r²SCAN run on tetragonal RbAg2Te2 [I4/mmm] finished: average volume per atom = 31 Å³ per atom
r²SCAN run on Ba2CeNbN4 [P4/nmm] finished: average volume per atom = 19 Å³ per atom
r²SCAN run on hexagonal potassium zinc trifluoride [P6_3/mmc] finished: average volume per atom = 14 Å³ per atom; vs experiment: KZnF3 (Pm-3m): volume 13.29 Å³/atom (diffraction)
r2SCAN+rVV10 run on rhombohedral Rb2LaSb4O12F [R-3] finished: average volume per atom = 16 Å³ per atom
r2SCAN+rVV10 run on TaAlSi38C40 [Pmm2] finished: average volume per atom = 10 Å³ per atom
r²SCAN run on hexagonal ScMnSi [P-62m] finished: average volume per atom = 16 Å³ per atom
r²SCAN run on cubic Sc15Co16Ni17 [F-43m] finished: average volume per atom = 13 Å³ per atom
r²SCAN run on rhombohedral Li2CaSn2Te4 [R-3m] finished: average volume per atom = 30 Å³ per atom
r²SCAN run on orthorhombic Ca5Si4B30 [Pmma] finished: average volume per atom = 11 Å³ per atom
r²SCAN run on tetragonal Ba24Zr3RuO31S [P4mm] finished: average volume per atom = 21 Å³ per atom
r²SCAN run on Fe3Co5NiGaSi2 [Pmn21] finished: average volume per atom = 11 Å³ per atom
optB86b-vdW run on hexagonal titanium disulphide [P6_3/mmc] finished: average volume per atom = 18 Å³ per atom; vs experiment: TiS2 (C2/m): volume 39.12 Å³/atom (diffraction)
HSE run on monoclinic Rb5Ti4O6F9 [C2/c] finished: average volume per atom = 15 Å³ per atom
r²SCAN run on cubic Ru3RhSi4 [Im-3m] finished: average volume per atom = 13 Å³ per atom
GGA-PBEsol run on rhombohedral WMo2C2O2 [R-3m] finished: average volume per atom = 11 Å³ per atom
r²SCAN run on tetragonal Nb6AgBi [P4/nmm] finished: average volume per atom = 20 Å³ per atom